Computed values

According to SevenNet-0 (machine-learned potential), a substitutional phosphorus impurity at the oxygen site (site 1 of 2) in Cu<sub>4</sub>O<sub>3</sub> (space group I4<sub>1</sub>/amd) (1 of 12 replaced) has an energy of substitution of 2.55 eV.
According to HSE, Sc<sub>6</sub>WSb<sub>2</sub>(10-10) surface (space group P-62m) (film thickness 6.5 Å) (remark: doubtful: it includes the strain energy of another functional's geometry) has an E<sub>surf</sub> of 0.99 J/m^2.
At the PET-OMat-S (machine-learned potential) level, Sb substituting for Zn (next to 4 Te) in Zn5SSe2Te2 (space group I-4m2) (1 in 15) shows an energy of substitution of 2.49 eV.
According to GGA-PBEsol, Y<sub>2</sub>CoIr<sub>2</sub>Rh (space group C2/m) has a mean separation ⟨d⟩ between iridium and its 6 closest neighbors of 2.617 Å and a mean separation ⟨d⟩ between cobalt and its 6 closest neighbors of 2.560 Å.
At the GGA-PBEsol level, IrIn<sub>3</sub>(110) surface (space group Pnma) (film thickness 5.5 Å) shows an E<sub>surf</sub> of 0.96 J/m^2.
According to HSE, a neutral Cl-on-S antisite in Mn2SCl2 (space group C2/m) (30-atom cell) has a computed largest gap near E<sub>F</sub> of 3.616 eV and a computed energy gap between occupied and unoccupied states of 0.000 eV.
At the r²SCAN level, Pd<sub>5</sub>Se(010) surface (space group C2/m) (film thickness 8.7 Å) shows a mean NN distance of 2.525 Å, a vertical distance between the film's topmost and bottommost nuclei of 6.713 Å and a shortest interatomic distance d<sub>min</sub> of 2.449 Å.
At the r²SCAN level, Fe<sub>13</sub>Ge<sub>3</sub> (space group Pm-3m) shows a DOS near E<sub>F</sub> (about ±0.4 eV) of 0.667 states/eV per atom, a spin polarization near the Fermi level of -42.17 % and a maximum spin magnetic moment on a single atom of 2.763 μ_B.
At the HSE level, Co substituting for Rh in RhAs3 (space group Im-3) (1 in 8) shows a computed energy gap between occupied and unoccupied states of 0.111 eV.
According to r²SCAN, In<sub>7</sub>GaP<sub>8</sub> (space group Fmm2) has a computed largest gap near E<sub>F</sub> of 1.133 eV and a computed energy gap between occupied and unoccupied states of 1.133 eV.
At the r²SCAN level, YV<sub>2</sub>Al<sub>4</sub>(101) surface (space group I4/mmm) (film thickness 12.3 Å) shows a work function Φ of 4.58 eV.
At the HSE level, ScMo<sub>2</sub>Al<sub>4</sub> (space group I4/mmm) shows an elastic stiffness c33 of 350.2 GPa, an elastic stiffness c44 of 80.16 GPa, a Hill-averaged Poisson ratio of 0.231, a polycrystalline longitudinal elastic wave velocity v<sub>l</sub> of 7.466 km s⁻¹, an aggregate shear-wave velocity V<sub>S</sub> of 4.419 km s⁻¹ and a Debye temperature (elastic) of 573.9 K.
According to MACE-MPA-0 (machine-learned potential), Zr<sub>4</sub>C<sub>2</sub>TeSe (space group P-6m2) has an arithmetic mean of the Voigt and Reuss shear moduli of 86.65 GPa, an aggregate Young's modulus Y (VRH) of 218.0 GPa, an elastic stiffness c11 of 253.2 GPa, an elastic stiffness c12 of 83.86 GPa, an elastic stiffness c13 of 105.0 GPa and an elastic stiffness c33 of 260.5 GPa.
According to GGA-PBEsol, a substitutional manganese impurity at the tungsten site (site 3 of 3) in W<sub>7</sub>Mo (space group P-4m2) (dopant: Mn, 3.57%) (remark: doubtful) has a total magnetization of the cell of 0.614 μ_B and a maximum spin magnetic moment on a single atom of 0.849 μ_B.
At the r2SCAN-L level, TaW2Sn (space group Ama2) shows a volume of 17.4 Å³ per atom.
At the HSE level, Ag<sub>2</sub>GeS<sub>2</sub>Se(100) surface (space group Cmc2<sub>1</sub>) (film thickness 11.8 Å) shows an E<sub>surf</sub> of 0.14 J/m^2.
At the GGA-PBEsol level, LaScTa₂O₈ (space group P2, No. 3) shows a m<sub>e</sub>* of 2.36 m_e.
According to LDA, a substitutional lithium impurity at the zinc site (next to 2 Au, 6 Mg and 2 Zn) in Mg<sub>3</sub>Au<sub>2</sub>Zn<sub>4</sub> (space group C2/m) (1 of 16 replaced) has a DOS near E<sub>F</sub> (about ±0.4 eV) of 0.296 states/eV per atom.
At the DD-RSH-CAM level, a neutral O interstitial in K2CdAsH (space group P21/m) (30-atom cell) shows a computed largest gap near E<sub>F</sub> of 2.100 eV and a computed energy gap between occupied and unoccupied states of 2.100 eV.
At the r²SCAN level, Ir<sub>3</sub>Sn<sub>4</sub>(10-11) surface (space group R-3m) (film thickness 3.6 Å) shows an E<sub>surf</sub> of 1.09 J/m^2.
At the WC level, the (001) surface of Ti2Nb2C3 (space group C2/m) (5.3 Å film) shows a computed band gap of 0.00 eV.
According to HSE12, V<sub>2</sub>Pt (space group I4/mmm) has a DOS near E<sub>F</sub> (about ±0.2 eV) of 0.719 states/eV per atom and a Fermi-surface average of v<sub>F</sub> of 4.693 10⁵ m/s.
At the r2SCAN+D4 level, Ga<sub>4</sub>BP<sub>4</sub>Sb(11-20) surface (space group R3m) (film thickness 3.8 Å) shows an E<sub>surf</sub> of 0.52 J/m^2.
According to HSE, La<sub>4</sub>RhPd(101) surface (space group P4/mcc) (film thickness 4.7 Å) has a computed band gap of 0.00 eV.
According to PBEsol+SOC, a substitutional palladium impurity at the silicon site in eulytine (Bi<sub>4</sub>Si<sub>3</sub>O<sub>12</sub>) (1 of 6 replaced) has a total magnetization of the cell of 1.969 μ_B, a maximum spin magnetic moment on a single atom of 0.736 μ_B and a magnitude of the largest atomic orbital magnetic moment of 0.019 μ_B.
At the LDA level, a P_S center (site 2 of 3) in La₃AgSnS₇ (space group P6₃) (sublattice concentration 1/14) shows a total magnetization of the cell of 0.997 μ_B and a maximum spin magnetic moment on a single atom of 0.630 μ_B.
According to DD-r2SCANH, a substitutional yttrium impurity at the scandium site in ScBiO<sub>4</sub> (space group Cmmm) (1 of 4 replaced) has a computed energy gap between occupied and unoccupied states of 2.195 eV.
According to HSE12s, a neutral Si vacancy in SrNi3Si2 (space group P63/mmc) (36-atom cell) has a DOS near E<sub>F</sub> (about ±0.4 eV) of 0.368 states/eV per atom.
According to HSE, a substitutional tin impurity at the lead site (site 2 of 2) in Cs<sub>3</sub>RbCd<sub>2</sub>Pb<sub>2</sub> (space group Pm) (1 of 8 replaced) has a computed largest gap near E<sub>F</sub> of 0.541 eV and a computed energy gap between occupied and unoccupied states of 0.541 eV.
According to HSE06@PBE, a 2D sheet of CdCl<sub>2</sub> (space group R-3m) (5-layer) has a computed direct band gap of 4.938 eV. When bulk CdCl2 (R-3m) is measured, the band gap is 6.4 eV (single crystal, near-normal-incidence reflectance).
According to HSE, a neutral Mg vacancy (13-fold site) in Mg2Ga (space group P31m) (54-atom cell, Ga-rich) (remark: doubtful: it includes the strain energy of another functional's geometry) has a formation energy of 0.81 eV.
At the HSE level, a neutral vacancy on the palladium sublattice in RaPdO<sub>2</sub> (space group Cmcm) (32-atom host supercell) (remark: doubtful: the moment doesn't fit the electron count, so bands are partly filled on this k-mesh) shows a computed largest gap near E<sub>F</sub> of 1.517 eV, a computed energy gap between occupied and unoccupied states of 0.000 eV, a total magnetization of the cell of 1 μ_B and a maximum spin magnetic moment on a single atom of 0.276 μ_B.